rock-salt LaAs [Fm-3m] by DFT (PBEsol) => formation energy per atom -1.56 eV/atom; vs expt.: formation enthalpy = -73 kcal/mol (NaCl structure)
Ta₂Si₃C₃Sn₂ [R3m, No. 160] by PET-OMat-S (machine-learned potential) (remark: doubtful: it includes the strain energy of another functional's geometry) => formation energy per atom 0.50 eV/atom
ZnSnSe₂ [I4/mcm, No. 140] by DFT (PBE) => formation energy per atom -0.03 eV/atom
AuScF₄ [R-3m, No. 166] by PW91 (remark: doubtful: it includes the strain energy of another functional's geometry) => formation energy per atom -2.60 eV/atom
magnesium metatitanate [I4/mcm, No. 140] by DFT (PBE) (remark: doubtful) => formation energy per atom -2.70 eV/atom; vs expt.: MgTiO3 (R-3): formation enthalpy = -1570 kJ/mol (298 K, Kubaschewski's thermochemical tables)
CaTi2SnO6 [Fm-3m] by DFT-LDA (remark: doubtful: it includes the strain energy of another functional's geometry) => formation energy per atom -2.96 eV/atom
WNbO₅ [I4mm, No. 107] by vdW-DF => formation energy per atom -2.40 eV/atom
Zr₃HfC₂N₂ [Cm, No. 8] by PET-MAD-S 1.6 (machine-learned potential) => formation energy per atom -1.60 eV/atom
GaInPSb [P222₁, No. 17] by MACE-MPA-0 (machine-learned potential) => formation energy per atom -0.18 eV/atom
ZnLiF₃ [Cmcm, No. 63] by PET-MAD-S 1.6 (machine-learned potential) => formation energy per atom -2.78 eV/atom
TaWAl [P-6m2] by PET-OMat-S (machine-learned potential) => formation energy per atom 0.19 eV/atom
CoZrSi₂ [Pmn2₁, No. 31] by DFT (PBEsol) => formation energy per atom -0.75 eV/atom
GaIn₃NSb₃ [Pmm2, No. 25] by DFT-LDA (remark: doubtful: it includes the strain energy of another functional's geometry) => formation energy per atom 0.09 eV/atom
MnTlCs₂H₆ [Fm-3m, No. 225] by DFT (PBEsol) => formation energy per atom -0.03 eV/atom
AlZr₃Hf₃Ge [R-3, No. 148] by DFT-LDA (remark: doubtful: it includes the strain energy of another functional's geometry) => formation energy per atom -0.28 eV/atom
NbH₅ [I4/m, No. 87] by PBE+D3(BJ) => formation energy per atom 0.53 eV/atom
AgAuY₂Sb₄ [P-4m2, No. 115] by revPBE => formation energy per atom -0.62 eV/atom
InScYN₃ [P3m1, No. 156] by r2SCAN meta-GGA (remark: doubtful: it includes the strain energy of another functional's geometry) => formation energy per atom -1.32 eV/atom
magnesium metastannate [R3m, No. 160] by rev-vdW-DF2 => formation energy per atom -1.96 eV/atom
Hf3ZrSe8 [P-4m2] by DFT (PBE) => formation energy per atom -1.03 eV/atom
AlSc₂N₃ [P-3m1, No. 164] by DFT (PBE) (remark: doubtful: it includes the strain energy of another functional's geometry) => formation energy per atom -1.60 eV/atom
Ga₄PAs₃ [Pmm2, No. 25] by TPSS (remark: doubtful: it includes the strain energy of another functional's geometry) => formation energy per atom -0.35 eV/atom
SnInMn₆C₂ [P4/mmm, No. 123] by DFT-LDA => formation energy per atom -0.04 eV/atom
SnGeSe₄ [I-4, No. 82] by DFT (PBE) => formation energy per atom -0.28 eV/atom
NiNb₄Dy₉ [P6₃/mmc, No. 194] by DFT (PBE) => formation energy per atom 0.06 eV/atom
AlBiO₃ [R-3c, No. 167] by DFT-LDA => formation energy per atom -2.42 eV/atom
LuScAl2O6 [R32] by r2SCAN meta-GGA (remark: doubtful: it includes the strain energy of another functional's geometry) => formation energy per atom -3.60 eV/atom
zirconium titanate [Pnc2, No. 30] by MS2 (remark: doubtful: it includes the strain energy of another functional's geometry) => formation energy per atom -3.32 eV/atom; vs expt.: ZrTiO4 (alloy, Pbcn): formation enthalpy = -2024 kJ/mol (298.15 K, oxide-melt solution calorimetry)
InAl3O6 [Cm] by DFT (PBE) (remark: doubtful: it includes the strain energy of another functional's geometry) => formation energy per atom -2.53 eV/atom
LiNiOS [P3m1] by DFT (PBEsol) => formation energy per atom -0.92 eV/atom
AuSi2Sb2 [C2/c] by DFT (PBE) => formation energy per atom 0.20 eV/atom
Ag₂GeS₃ [Cc, No. 9] by DFT (PBEsol) (remark: doubtful: it includes the strain energy of another functional's geometry) => formation energy per atom -0.21 eV/atom; vs expt.: Ag2GeS3 (Cmc21): formation enthalpy = -198 kJ/mol (298 K, EMF)